Task: estimate the anisotropic Eliashberg theory in PBEsol result for B2 ZrRu (space group Pm-3m).
Answer: T$_{c}$ (aniso. Eliashberg) 0.0 K

Task: estimate the anisotropic Eliashberg theory in PBEsol result for platinum monoboride (space group P$\bar{3}$m1, no. 164).
Answer: T$_{c}$ (aniso. Eliashberg) 0.0 K

Q: What does anisotropic Eliashberg theory in PBEsol give for Sc$_{3}$CuAl$_{3}$Ge$_{2}$ (space group P$\bar{6}$2m, no. 189)?
A: The T$_{c}$ (aniso. Eliashberg) is 0.2 K.

Task: estimate the anisotropic Eliashberg theory in PBEsol result for Hf$_{2}$BBi (space group P6$_{3}$/mmc, no. 194).
Answer: T$_{c}$ (aniso. Eliashberg) 0.4 K

Q: What does anisotropic Eliashberg theory in PBEsol give for Th$_{2}$SnPo (space group R$\bar{3}$m, no. 166)?
A: The T$_{c}$ (aniso. Eliashberg) is 0.0 K.

Task: estimate the anisotropic Eliashberg theory in PBEsol result for SrPd2Ge2 (space group I4/mmm).
Answer: T$_{c}$ (aniso. Eliashberg) 2.8 K
Measurements on it find a superconducting temperature of 3.04 K.

Q: What does anisotropic Eliashberg theory in PBEsol give for BiPdS (space group P213)?
A: The T$_{c}$ (aniso. Eliashberg) is 0.3 K.

Task: estimate the anisotropic Eliashberg theory in PBEsol result for CaPtGa2 (space group Cmcm).
Answer: T$_{c}$ (aniso. Eliashberg) 0.5 K

Task: estimate the anisotropic Eliashberg theory in PBEsol result for LaRh$_{3}$B$_{2}$ (space group P6/mmm, no. 191).
Answer: T$_{c}$ (aniso. Eliashberg) 6.2 K
As measured, it has a superconducting temperature of 2.82 K (CaCu5 type).

Q: What does anisotropic Eliashberg theory in PBEsol give for Mo2NH (space group R-3m)?
A: The T$_{c}$ (aniso. Eliashberg) is 10.7 K.

Task: estimate the anisotropic Eliashberg theory in PBEsol result for AcIrIn$_{5}$ (space group P4/mmm, no. 123).
Answer: T$_{c}$ (aniso. Eliashberg) 0.0 K

Q: What does anisotropic Eliashberg theory in PBEsol give for PtGa (space group P213)?
A: The T$_{c}$ (aniso. Eliashberg) is 0.0 K.
When it is measured, the superconducting temperature is 1.74 K (B20).

Q: What does anisotropic Eliashberg theory in PBEsol give for TaNb2MoCo2 (space group Fmm2)?
A: The T$_{c}$ (aniso. Eliashberg) is 1.6 K.

Task: estimate the anisotropic Eliashberg theory in PBEsol result for Sc$_{2}$ReTc$_{3}$ (space group P6$_{3}$/mmc, no. 194).
Answer: T$_{c}$ (aniso. Eliashberg) 13.6 K

Task: estimate the anisotropic Eliashberg theory in PBEsol result for ZrBeB (space group P$\bar{6}$m2, no. 187).
Answer: T$_{c}$ (aniso. Eliashberg) 0.5 K

Task: estimate the anisotropic Eliashberg theory in PBEsol result for Ra$_{2}$AuPb (space group Fm$\bar{3}$m, no. 225).
Answer: T$_{c}$ (aniso. Eliashberg) 0.7 K